DFT results

r²SCAN+rVV10 gives a sheet of Au2SO4 (Fddd) (2 layers) an ionization potential (IP) of 5.86 eV.
DFT-r2SCAN predicts that a free-standing 2D crystal of ZnH2O2 has an ionization potential (IP) of 4.25 eV.
DFT (LDA) predicts that the (11-20) surface of ilmenite-type MgGeO3 (R-3) (9.9 Å film) has an ionization potential (IP) of 7.13 eV.
HSE06@PBE predicts that a free-standing 2D crystal of ordered MoS0.5Se1.5 (Cm) (1 layer) (remark: doubtful) has an ionization potential (IP) of 5.37 eV.
r²SCAN+rVV10 gives the (11-20) surface of InAlP2 (R3m) (9.9 Å film) an ionization potential (IP) of 5.66 eV.
SCAN predicts that a slab model of the (001) surface of AlTaO4 (about 10 Å thick) has an ionization potential (IP) of 7.13 eV.
DFT-HSE06 gives a free-standing 2D crystal of GeSb2S2Te2 (R3m) (1 layer) (remark: doubtful) an ionization potential (IP) of 6.36 eV.
optB88-vdW gives a free-standing 2D crystal of ordered WS1.5Se0.5 (Pmc21) (2 layers) (remark: doubtful) an ionization potential (IP) of 5.70 eV.
DFT (LDA) predicts that a free-standing 2D crystal of BN (P-6m2) (4 layers) (remark: doubtful) has an ionization potential (IP) of 6.26 eV.
DFT-r2SCAN predicts that a (110)-oriented surface of zinc-blende CdS (F-43m) (8.2 Å film) has an ionization potential (IP) of 6.26 eV. When CdS (phase not stated) is measured, the ionisation energy is 6.7 eV (single crystal, (110) face, 1x1 surface).
revPBE gives a (001)-oriented surface of monoclinic LaTaO4 (P21/c) (7.6 Å film) an ionization potential (IP) of 5.54 eV.
DFT-PBEsol gives a (010)-oriented surface of ordered Mg0.25Cd0.25Zn0.5O (Amm2) (7.8 Å film) an ionization potential (IP) of 5.56 eV.
PBE+U predicts that the (001) surface of ZnSnO3 (C2/m) (5.9 Å film) has an ionization potential (IP) of 7.59 eV.
rev-vdW-DF2 predicts that a free-standing 2D crystal of 2H-WTe2 (3 layers) has an ionization potential (IP) of 4.81 eV.
DFT-HSE06 gives a (001)-oriented surface of orthorhombic CaBr2 (10.8 Å film) an ionization potential (IP) of 7.28 eV.
PBE+D3(BJ) predicts that a free-standing 2D crystal of ordered Sb2S1.5Se1.5 (P2/m) (3 layers) has an ionization potential (IP) of 5.22 eV.
DFT (LDA) gives a free-standing 2D crystal of In2GaSe3 (Cm) (2 layers) (remark: doubtful) an ionization potential (IP) of 5.56 eV.
DFT-r2SCAN predicts that a (10-10)-oriented surface of wurtzite InAs (3.7 Å film) has an ionization potential (IP) of 5.27 eV. As measured, InAs (F-43m) has an ionisation energy of 5.3 eV (photoemission threshold).
DFT-HSE06 predicts that a (010)-oriented surface of Sc3In2GaN6 (C2/m) (9.6 Å film) has an ionization potential (IP) of 4.57 eV.
HSE06@PBE predicts that V_S[0] in a sheet of GaS (36-atom cell) has an ionization potential (IP) of 6.09 eV.
DFT-r2SCAN gives the (100) surface of Lu2Si3N4O3 (P-421m) (7.6 Å film) an ionization potential (IP) of 4.63 eV.
DFT-PBEsol gives a (001)-oriented surface of θ-Al2O3 (16.4 Å film) an ionization potential (IP) of 6.63 eV.
DFT-HSE06 predicts that a free-standing 2D crystal of PtS2 (P-3m1) (3 layers) has an ionization potential (IP) of 5.82 eV.
PBE+D3 predicts that a free-standing 2D crystal of InSe (R3m) (2 layers) has an ionization potential (IP) of 5.61 eV.
DFT-PBE gives the (100) surface of ZrO2 (Pca21) (5.3 Å film) an ionization potential (IP) of 7.28 eV.
DFT-r2SCAN predicts that a (100)-oriented surface of Ga5NP3As (Imm2) (3.8 Å film) has an ionization potential (IP) of 5.22 eV.
HSE06@PBE gives the (001) surface of rock-salt NaF (Fm-3m) (9.3 Å film) an ionization potential (IP) of 8.64 eV.
WC gives a free-standing 2D crystal of orthorhombic GeSe (3 layers) an ionization potential (IP) of 4.56 eV. In experiments on GeSe (orthorhombic layered, Pnma), the ionisation energy is 5.48 eV (XPS).
DFT-PBEsol predicts that a (11-20)-oriented surface of SnGe2Se3 (P3m1) (6.0 Å film) has an ionization potential (IP) of 4.60 eV.
MS2 gives a sheet of SnSb2Te4 (R-3m) (2 layers) an ionization potential (IP) of 4.72 eV.
RPBE gives a (001)-oriented surface of Sc2AlN3 (I4/mmm) (13.1 Å film) an ionization potential (IP) of 2.68 eV.
DFT-HSE06 gives a free-standing 2D crystal of WSSe (P-3m1) (2 layers) an ionization potential (IP) of 4.88 eV.